Simulation summary

In experiments on undoped Al2O5Si (Pnma), the band gap is 9.1 eV (single crystal, XPS valence edge plus core-level electron energy loss onset). We ran HSE06 on a Li_Al center (4-fold site) in sillimanite (Al2O5Si) (1 in 8) and found that its theoretical largest energy gap near the Fermi level is 4.506 eV, its theoretical E_LUMO − E_HOMO is 1.867 eV, its total spin moment per cell is 2 μB and its maximum local spin moment is 0.801 μB.
We ran HSE06 on AlCd4S12Zn7 in #8 (close pair) and found that its theoretical largest energy gap near the Fermi level is 2.301 eV and its theoretical E_LUMO − E_HOMO is 0.000 eV.
We ran LDA on a Sb_Se center in Al4C2SSe in #82 (1 in 8) and found that its theoretical largest energy gap near the Fermi level is 0.793 eV and its theoretical E_LUMO − E_HOMO is 0.000 eV.
In experiments on undoped BaMoO4 (scheelite, I41/a), the optical gap is 4.3 eV (powder, solid-state synthesis at 900 C, crystallite size 154 nm, UV-Vis absorption). When a Ti_Mo center in scheelite-type BaMoO4 (1 in 4) is calculated with r²SCAN+rVV10, the theoretical largest energy gap near the Fermi level is 3.285 eV and the theoretical E_LUMO − E_HOMO is 0.920 eV.
When a neutral H_i center in Cd5S5TeZn in #8 (36-atom cell) is calculated with PBEsol, the theoretical largest energy gap near the Fermi level is 0.348 eV and the theoretical E_LUMO − E_HOMO is 0.000 eV.
When Nb substituting for Ge in Sr2GeO4 in P21/c (1 in 4) is calculated with HSE06, the theoretical largest energy gap near the Fermi level is 3.529 eV, the theoretical E_LUMO − E_HOMO is 1.448 eV, the total spin moment per cell is 1 μB and the maximum local spin moment is 0.663 μB.
We ran HSE03 on a two-dimensional crystal of Br6Mn2Pb and found that its theoretical largest energy gap near the Fermi level is 4.092 eV, its theoretical E_LUMO − E_HOMO is 4.092 eV and its maximum local spin moment is 4.571 μB.
When a neutral V_S center (site 4 of 4) in CsIn5S8 in #12 (28-atom cell) is calculated with DD-RSH-CAM, the theoretical largest energy gap near the Fermi level is 2.156 eV and the theoretical E_LUMO − E_HOMO is 2.156 eV.
When an Ir_Ge center in Bi2Ge3O9 in #176 (1 in 6) is calculated with GW (G₀W₀@r²SCAN), the theoretical largest energy gap near the Fermi level is 2.494 eV and the theoretical E_LUMO − E_HOMO is 2.494 eV.
When a neutral V_Se center in CoRb2Se2 in #72 (30-atom cell) is calculated with HSE06 (remark: not the ground state), the theoretical largest energy gap near the Fermi level is 1.490 eV, the theoretical E_LUMO − E_HOMO is 1.490 eV, the total spin moment per cell is 16 μB and the maximum local spin moment is 2.586 μB.
As measured, AlGa3N4 (alloy, P63mc) has a band gap of 3.95 eV (film, 106 nm, 300 K, spectroscopic ellipsometry). We ran HSE06 on a neutral V_Ga center (site 1 of 2) in AlGa3N4 in #25 (32-atom cell) and found that its theoretical largest energy gap near the Fermi level is 1.458 eV, its theoretical E_LUMO − E_HOMO is 1.033 eV, its total spin moment per cell is 3 μB and its maximum local spin moment is 0.623 μB.
We ran DD-r²SCANH on a neutral In vacancy (site 3 of 3) in In4GaAl3P8 in Cm (32-atom cell) (remark: doubtful: the moment doesn't fit the electron count, so bands are partly filled on this k-mesh) and found that its theoretical largest energy gap near the Fermi level is 0.661 eV, its theoretical E_LUMO − E_HOMO is 0.000 eV, its total spin moment per cell is 0.500 μB and its maximum local spin moment is 0.051 μB.
When half-Heusler GePtTi is calculated with LMBJ, the theoretical largest energy gap near the Fermi level is 1.076 eV and the theoretical E_LUMO − E_HOMO is 1.076 eV.
Experimentally, undoped MgTe (F-43m) has a band gap of 3.6 eV. When a Ge_Te center in B3 MgTe (1 in 16) is calculated with RS-DDH (remark: doubtful: the run may have ended in a false, metastable or unconverged electronic or spin state), the theoretical largest energy gap near the Fermi level is 1.359 eV.
We ran r²SCAN0 on an As_N center in BC4CuN4 in #215 (1 in 16) and found that its theoretical largest energy gap near the Fermi level is 4.886 eV and its theoretical E_LUMO − E_HOMO is 4.886 eV.
When a S_Se center (3-fold site) in BaCd2Cs2Se4 in #12 (1 in 12) is calculated with AM05, the theoretical largest energy gap near the Fermi level is 1.503 eV and the theoretical E_LUMO − E_HOMO is 1.503 eV.
We ran r2SCAN on a neutral Hf_i center in Br6HfV in #162 (24-atom cell) and found that its theoretical largest energy gap near the Fermi level is 0.509 eV and its theoretical E_LUMO − E_HOMO is 0.000 eV.
We ran PBEsol on a Br_S center in AlCu2GaS4 in #121 (1 in 16) and found that its theoretical largest energy gap near the Fermi level is 0.617 eV and its theoretical E_LUMO − E_HOMO is 0.000 eV.
We ran B3LYP on a neutral Zr_i center in S7SeSn2Zr2 in #6 (24-atom cell) and found that its theoretical largest energy gap near the Fermi level is 0.474 eV and its theoretical E_LUMO − E_HOMO is 0.099 eV.
Experiment gives MgCu2SnS4 (I-42m) a band gap of 1.6 eV. We ran DD-r²SCANH on MgCu2SnS4 in I-42m and found that its theoretical largest energy gap near the Fermi level is 1.667 eV and its theoretical E_LUMO − E_HOMO is 1.667 eV.
When a neutral V_Se center (site 2 of 8) in MgSe2Zn in #8 (32-atom cell) is calculated with HSE06, the theoretical largest energy gap near the Fermi level is 2.210 eV and the theoretical E_LUMO − E_HOMO is 2.210 eV.
We ran HSE06 on a Tl_In center (site 2 of 2) in CaIn2O6Ti in #146 (1 in 14) and found that its theoretical largest energy gap near the Fermi level is 3.853 eV and its theoretical E_LUMO − E_HOMO is 3.853 eV.
When Hf substituting for Hg in Cu2HgSiS4 in Pmn21 (1 in 4) is calculated with HSE03, the theoretical largest energy gap near the Fermi level is 0.923 eV and the theoretical E_LUMO − E_HOMO is 0.923 eV.
When a Re_In center in 3R-CuInO2 (1 in 7) is calculated with r2SCAN (remark: doubtful: the moment doesn't fit the electron count, so bands are partly filled on this k-mesh), the theoretical largest energy gap near the Fermi level is 0.535 eV and the theoretical E_LUMO − E_HOMO is 0.000 eV.